C20H14F4I2N4O2 (P-1): calculated and measured properties

Volume. Calculations give 11.35 Å³/atom with r²SCAN+rVV10. Measurements give 11.90 Å³/atom (150 K, diffraction).